Crystal & Symmetry & Case & Theory & Remark & Result & expt. \\
\hline
monoclinic Ta$_{16}$B$_{15}$ & C2, no. 5 & - & r2SCAN & - & smallest unscreened plasma frequency for any polarisation direction 2.01 eV; ħω_p (largest principal component) 2.88 eV; plasma frequency along the a axis 2.88 eV; ħω_p,b 2.01 eV; plasma frequency along the c axis 2.50 eV; √⟨v_F²⟩ 3.33 10⁵ m/s & - \\
SrZrTe3 & Pnma & - & r2SCAN+rVV10 & - & shear modulus 21 GPa; modulus of elasticity 53 GPa & - \\
tetragonal PdNiLiSb & P4/nmm, no. 129 & - & anisotropic Eliashberg theory in r2SCAN & - & anisotropic Eliashberg T$_c$ (r2SCAN) 1.5 K & - \\
cubic Ni$_3$MgO$_4$ & Pm-3m, no. 221 & - & r2SCAN & - & maximum local magnetic moment 1.57 μ_B; magnetization 0.00 T; energy change from FM to the most stable non-FM ordering -183 meV per magnetic atom & - \\
orthorhombic In$_2$Cd$_{10}$PdNa & Ibam, no. 72 & without spin polarization & r2SCAN & - & average volume per atom 23.0 Å^3/atom & - \\
tetragonal WAu$_4$O$_5$ & I-4, no. 82 & temperature: 300 & Boltzmann equation in r2SCAN+U & - & mean phonon Γ/ω at 300 K (r2SCAN+U BTE) 9.44 % & - \\
monoclinic SnGeTe$_2$ & Cc, no. 9 & - & r2SCAN & - & average volume per atom 30.9 Å^3/atom & - \\
tetragonal SiSe$_2$ & I-42d, no. 122 & temperature: 300 & HSE06 & - & largest principal value of the lattice thermal conductivity tensor at 300 K (HSE06, phonon BTE) 7.37 W m⁻¹ K⁻¹; Tr(κ$_L$)/3 of the isotope-pure crystal at 300 K from the phonon Boltzmann equation with HSE06 7.08 W m⁻¹ K⁻¹; HSE06-BTE ratio of four-phonon to total scattering for heat-conducting modes at T = 300 K 13.5 %; Λ$_{50}$ at 300 K (phonon BTE, HSE06) 38.6 nm; 300 K lattice thermal conductivity (LTC) along a from the Peierls–Boltzmann equation using HSE06 6.47 W m⁻¹ K⁻¹; lattice thermal conductivity along the b axis at 300 K from the Boltzmann transport equation with HSE06 6.47 W m⁻¹ K⁻¹ & - \\
monoclinic OsRu$_3$Ba$_{11}$KH$_{24}$O$_3$F & Pm, no. 6 & - & r2SCAN & - & average volume per atom 14.6 Å^3/atom & - \\
rhombohedral Ti$_2$ScB$_6$ (10-12) & R-3m, no. 166 & - & r2SCAN & - & workfunction 4.02 eV & - \\
Sc2S3 & R-3c & - & r2SCAN+rVV10 & - & magnetic moment per atom 0.00 μB per atom & - \\
monoclinic BiSbSe$_3$S & Cm, no. 8 & - & r2SCAN+rVV10 & - & bulk modulus 30 GPa & - \\
Lu2Ti2O7 & C2/m & - & HSE06 & - & theoretical smallest direct band-gap energy E$_g$,dir 5.65 eV; theoretical energy gap including spin-orbit interaction 5.60 eV; mass per unit volume 5.92 g cm⁻³; energy relative to competing phases -15 meV/atom & Lu2Ti2O7 (Fd-3m): density 7290 kg/m³ \\
rhombohedral GaGe$_8$As & R3m, no. 160 & - & r2SCAN & - & average volume per atom 22.9 Å^3/atom & - \\
TaON & Pca21 & - & HSE06 & - & theoretical smallest direct band-gap energy E$_g$,dir 3.54 eV & TaON (C2/m): smallest direct gap 2.59 eV (powder, optical) \\
LiZnTiWO6 & R3 & - & G₀W₀@r2SCAN & - & quasiparticle band narrowing at the Fermi energy (G₀W₀ on top of r²SCAN) 17 %; r2SCAN+G0W0 occupied QP bandwidth 0.38 eV; quasiparticle renormalization factor Z at E$_F$ from G₀W₀ on top of r²SCAN 0.56 & - \\
Mg(OH)Br & P-3m1 & - & r2SCAN+rVV10 & - & mass per unit volume 3.48 g cm⁻³; energy relative to competing phases 155 meV/atom; cohesion energy 3.83 eV atom⁻¹ & - \\
hexagonal CuLiSb (0001) & P6$_3$mc, no. 186 & a different cut & r2SCAN & - & specific surface energy 0.49 J/m² & - \\
NiGe2 & Fm-3m & - & r2SCAN & - & mass per unit volume 7.38 g cm⁻³; energy relative to competing phases 59 meV/atom; cohesion energy 4.24 eV atom⁻¹; density of states at the Fermi level 0.34 per eV per atom & - \\
monoclinic Mo$_2$O$_5$ & C2/c, no. 15 & gap: HSE06, wavelength: 193, thickness: 500 & r2SCAN+U with independent particles and HSE06's gap, where absorption reaches 1 per μm & by direct transitions alone, 0.13 eV above the indirect gap & photon energy at which the absorption coefficient reaches 1 μm⁻¹ 1.16 eV & - \\
cubic Y$_4$ON$_3$ & Pm-3m, no. 221 & - & r2SCAN & - & average volume per atom 14.4 Å^3/atom & - \\
hexagonal Al$_6$IrCo (21-30) & P-6m2, no. 187 & without spin polarization & r2SCAN & - & specific surface energy 1.46 J/m² & - \\
Rb3Ca2VMo2O12 & C2/c & - & Boltzmann equation in the hybrid HSE06 & - & HSE06 BTE fraction of phonon thermal conductivity arising from intermode tunneling at 300 K 45.63 %; HSE06 Boltzmann-transport lattice thermal conductivity anisotropy (highest/lowest direction) at 300 K 1.56; lattice contribution to the thermal conductivity at 300 K, minimized over direction (Boltzmann equation, HSE06 hybrid functional) 0.69 W m⁻¹ K⁻¹; mean ratio of phonon linewidth to phonon frequency at 300 K from the Boltzmann equation with HSE06 force constants 5.02 %; average lattice thermal conductivity at 300 K (HSE06) 0.85 W m⁻¹ K⁻¹ & - \\
rhombohedral AlGeSi$_2$Te & R-3m, no. 166 & - & r2SCAN+rVV10 & - & formation energy from the elements -0.18 eV atom⁻¹ & - \\